Calculated properties

With PBEsol, we obtain for RbC in P$\bar{6}$2m, no. 189 a V/N of 27 Å^3/atom.
With SevenNet-l3i5 (machine-learned potential), we obtain for ScS in P6$_3$/mmc, no. 194 a V/N of 18 Å^3/atom. When ScS (Fm-3m) is measured, the volume is 17.23 Å³/atom (diffraction).
With r2SCAN, we obtain for CrSnS2 in R-3m (remark: not the ground state) a V/N of 21 Å^3/atom.
With WC, we obtain for Ni$_2$CuAl in Pmmm, no. 47 a formation energy per atom of -0.4 eV/atom. When Ni2CuAl (alloy, Pm-3m) is measured, the formation enthalpy is -155.6 kJ/mol (high-temperature direct reaction calorimetry).
With HISS, we obtain for Cu$_2$CdHfSe$_2$Te$_2$ in Fmm2, no. 42 ((001) in-plane biaxial strain of +1%) a computed minimum direct band gap of 2.060 eV.
Calculations on Li$_2$CdI$_4$ in I$\bar{4}$2m, no. 121 with LDA+SOC yield a softest optical mode frequency at q = 0 (negative if unstable) of 39.87 cm^-1.
Calculations on Sc2ZnC in P63/mmc with HSE06 yield a N(E) within ~0.2 eV of E$_F$ of 0.582 states/eV per atom.
With PET-OMat-S+D3(BJ) (machine-learned potential), we obtain for P2S3 in Pnma a Voigt–Reuss–Hill shear modulus of 8.77 GPa, an E$_{VRH}$ of 23.33 GPa and a Hill-averaged Poisson ratio of 0.330.
Calculations on fluorite-type PtAl2 in Fm-3m with BEEF-vdW yield a N(E) within ~0.4 eV of E$_F$ of 0.402 states/eV per atom.
Calculations on Ga3BP4 in R3m (at 5 GPa) with GFN1-xTB (tight binding) yield a V/N of 19 Å^3/atom.
With HSE06, we obtain for SrPtAl3 in I4mm (remark: without LO-TO splitting) a highest Γ-point phonon frequency of 310 cm^-1.
Calculations on Co$_4$PtAl$_5$ in P4/mmm, no. 123 (under +1.12% shear between [110] and [001]) with MACE-MPA-0 (machine-learned potential) (remark: without LO-TO splitting) yield a highest Γ-point phonon frequency of 363 cm^-1.